Computed values

Q: What does HSE06+D3 give for Sn3S2Se4 in P-3m1, no. 164 (+1.5% biaxial strain in the (0001) plane) (remark: without LO-TO splitting)?
A: The maximum zone-center phonon frequency (no LO-TO splitting) is 325 cm⁻¹.

Q: What does r2SCAN give for CoBi2O6 in P-31m, no. 162 (+1.6% uniaxial strain along [0001]) (remark: without LO-TO splitting)?
A: The maximum zone-center phonon frequency (no LO-TO splitting) is 510 cm⁻¹.

Task: estimate the PBEsol result for BaZn4La in F-43m, no. 216 (remark: without LO-TO splitting).
Answer: maximum zone-center phonon frequency (no LO-TO splitting) 134 cm⁻¹

Q: What does LDA give for Ti2Pt in I4/mmm (remark: without LO-TO splitting)?
A: The maximum zone-center phonon frequency (no LO-TO splitting) is 333 cm⁻¹.

Q: What does PBEsol give for Au2AgZn in P4/mmm, no. 123 (remark: without LO-TO splitting)?
A: The maximum zone-center phonon frequency (no LO-TO splitting) is 178 cm⁻¹.

Task: estimate the GFN1-xTB (tight binding) result for Ga3Al2BAs6 in P3m1 (+1.6% biaxial strain in the (0001) plane, other dimensions held) (remark: without LO-TO splitting).
Answer: maximum zone-center phonon frequency (no LO-TO splitting) 577 cm⁻¹

Q: What does HSE06 give for AgAuCuSbS4 in P222, no. 16 (remark: without LO-TO splitting)?
A: The maximum zone-center phonon frequency (no LO-TO splitting) is 394 cm⁻¹.

Q: What does PBEsol give for rutile SnO2 in P4_2/mnm, no. 136 (+2.4% shear strain between [001] and [110]) (remark: without LO-TO splitting)?
A: The maximum zone-center phonon frequency (no LO-TO splitting) is 733 cm⁻¹.
As measured, unstrained SnO2 (rutile, P42/mnm) has a highest zone-centre phonon of 779.5 cm⁻¹ (powder, 80 K, Raman spectroscopy).

Q: What does SevenNet-l3i5 (machine-learned potential) give for NbZn2Mg in P4/mmm, no. 123 (remark: without LO-TO splitting)?
A: The maximum zone-center phonon frequency (no LO-TO splitting) is 295 cm⁻¹.

Q: What does r2SCAN give for KAuI2 in C2/m, no. 12 (remark: without LO-TO splitting)?
A: The maximum zone-center phonon frequency (no LO-TO splitting) is 196 cm⁻¹.

Task: estimate the PBEsol result for TaTiVN3 in P-6, no. 174 (remark: without LO-TO splitting).
Answer: maximum zone-center phonon frequency (no LO-TO splitting) 713 cm⁻¹

Q: What does PBEsol give for full-Heusler VRu2Si (at 7.5 GPa) (remark: not the ground state; without LO-TO splitting)?
A: The maximum zone-center phonon frequency (no LO-TO splitting) is 320 cm⁻¹.